| Formula | Symmetry | Case | Method | Remark | Result | measured |
|---|---|---|---|---|---|---|
| AuCu7 | Fm-3m | - | PET-OMat-S (machine-learned potential) | - | shear modulus (VRH average) 43.15 GPa; VRH Young's modulus 117.6 GPa; elastic constant C<sub>11</sub> 173.4 GPa; elastic constant C<sub>12</sub> 127.0 GPa; elastic constant C<sub>44</sub> 65.32 GPa; Poisson's ratio (Hill) 0.362 | - |
| Ta<sub>2</sub>V<sub>2</sub>CN | Pm, #6 | - | BLYP | - | heat of formation -0.66 eV atom⁻¹ | - |
| LaPdMnGe<sub>2</sub> | I-4m2, #119 | - | DFT (PBEsol) | - | net magnetic moment μ 0.73 μ_B/atom | - |
| MnCd<sub>3</sub>Te<sub>4</sub> | P-43m, #215 | - | DFT (PBEsol) | not the ground state | heat of formation -0.26 eV atom⁻¹ | - |
| Mn<sub>2</sub>RuC<sub>6</sub>As<sub>6</sub> | P-31m, #162 | - | r2SCAN meta-GGA | - | lowest zone-center optical phonon frequency (negative if imaginary) 29.08 cm-1 | - |
| GaAlAsSb | Pmc2<sub>1</sub>, #26 | +1% biaxial strain parallel to (100) | SCAN0 | - | theoretical VBM–CBM gap 1.59 eV | - |
| Ta2W5 | R-3m | - | HSE06 hybrid DFT | - | volume per atom 16.3 A^3/atom | - |
| CaZn<sub>2</sub>Al | R-3m, #166 | - | r2SCAN meta-GGA | - | crystal density 3.947 g/cc; average nearest-neighbor distance 2.715 Å; length of lattice vector a 4.306 Å; cell parameter along the c axis 15.55 Å; average of the 7 shortest interatomic distances from the Zn site 2.740 Å | - |
| Hf2TaRu | P4/mmm | - | rSCAN | - | volume per atom 18.3 A^3/atom | - |
| Ti<sub>2</sub>CSi | Imm2, #44 | - | r2SCAN meta-GGA | doubtful: the cells may differ in a second way, such as a distortion that only some of them made, so their differences needn't come from the stated change | near-Fermi-level density of states (DOS, window half-width ≈ 0.2 eV) 0.818 states/eV per atom; Fermi-surface average of v<sub>F</sub> 2.148 10⁵ m/s; ħω_p (directional average) 3.334 eV; (ρλ)_avg over directions 11.67 10⁻¹⁶ Ω m² | - |
| CaAlNbIr<sub>2</sub> | I-4m2, #119 | - | DFT (PBEsol) | - | near-Fermi-level density of states (DOS, window half-width ≈ 0.2 eV) 0.799 states/eV per atom; shear modulus (VRH average) 35.91 GPa; VRH Young's modulus 99.58 GPa; elastic constant C<sub>11</sub> 166.5 GPa; elastic constant C<sub>12</sub> 128.1 GPa; elastic constant C<sub>13</sub> 126.2 GPa | - |
| CaSnTe<sub>2</sub> | P4/mmm, #123 | - | DFT (PBEsol) | - | theoretical smallest direct gap 0.212 eV | - |
| ordered ZrSi<sub>0.25</sub>Ge<sub>0.75</sub> | Pm, #6 | - | r2SCAN meta-GGA | - | crystal density 6.852 g/cc; average nearest-neighbor distance 2.671 Å; length of lattice vector a 5.384 Å; b 3.880 Å; cell parameter along the c axis 7.087 Å; cell angle beta (conventional cell) 90.17 degrees | - |
| ZnGa4P4S | R3m | - | r2SCAN meta-GGA | - | lowest zone-center optical phonon frequency (negative if imaginary) 57.55 cm-1 | - |
| Ca3AgMg2 | P4/mmm | on the lattice of Ca3AgIn2 | GAM | - | near-Fermi-level density of states (DOS, window half-width ≈ 0.2 eV) 0.795 states/eV per atom | - |
| WOCl<sub>3</sub> (tungsten(V) oxytrichloride) | Cmcm, #63 | - | HSE06 hybrid DFT | - | theoretical VBM–CBM gap 0.00 eV | - |
| ordered Al<sub>0.5</sub>Ga<sub>0.5</sub>P | P-4m2, #115 | SL with (m, n) = (3, 3) | r2SCAN meta-GGA | - | volume per atom 20.4 A^3/atom | - |
| zincblende magnesium selenide | - | - | M11-L | - | theoretical smallest direct gap 3.450 eV | band gap 4.05 eV (zinc blende, 300 K) |
| ordered In<sub>0.2</sub>Al<sub>0.8</sub>P | I-4, #82 | - | SevenNet-l3i5 (machine-learned potential) | - | volume per atom 21.8 A^3/atom | - |
| Sr<sub>2</sub>Mg<sub>3</sub>O<sub>5</sub> | Immm, #71 | - | HSE06 hybrid DFT | - | theoretical VBM–CBM gap 3.34 eV | - |
| Ti<sub>6</sub>PdPt | Pm-3, #200 | +1.5% biaxial strain parallel to (110) | r2SCAN meta-GGA | - | crystal density 7.577 g/cc; average nearest-neighbor distance 2.568 Å; minimum first-shell distance around Pt 2.752 Å; maximum distance from Pt to its first-shell neighbors 2.860 Å; (110) out-of-plane strain -1.710 % | - |
| NaAgAu<sub>2</sub>Se<sub>2</sub> | C2/m, #12 | - | r2SCAN meta-GGA | - | lowest zone-center optical phonon frequency (negative if imaginary) -52.34 cm-1; relative permittivity ε<sub>r</sub> (electronic contribution, averaged over directions) 6.508; long-wavelength index of refraction (isotropic average) 2.551 | - |
| Bi<sub>3</sub>S<sub>3</sub>O<sub>2</sub> | I4/mmm, #139 | +2.4% biaxial strain parallel to (001) | r2SCAN+D4 | - | ΔE vs. the undeformed cell 14.22 meV atom⁻¹; average of the two in-plane principal stresses (tension taken as positive) 4.448 GPa | - |
| BN | F-43m | -1% uniaxial strain along [001] | r2SCAN+D3(BJ) | - | theoretical smallest direct gap 9.519 eV | BN (hexagonal (layered), P63/mmc): smallest direct gap 6.42 eV (film, 300 K, photocurrent excitation spectroscopy) |